| Crystal | Space group | Method | Mean atomic volume [Å³/atom] | experimental value |
|---|---|---|---|---|
| rhombohedral Ag4Fe3O7 | R-3, rhombohedral | r2SCAN+U | 12.7 | - |
| orthorhombic CsCdBr3 (cesium cadmium bromide) | Cmcm, orthorhombic | HSEsol | 38.0 | CsCdBr3 (P63mc): volume = 34.87 Å³/atom (293 K, diffraction) |
| trigonal LaHfSbO6 | P312, trigonal | DFT-PBE | 14.8 | - |
| orthorhombic KGeTaO5 | Pna21, orthorhombic | HSEsol | 15.2 | volume = 15.31 Å³/atom (diffraction) |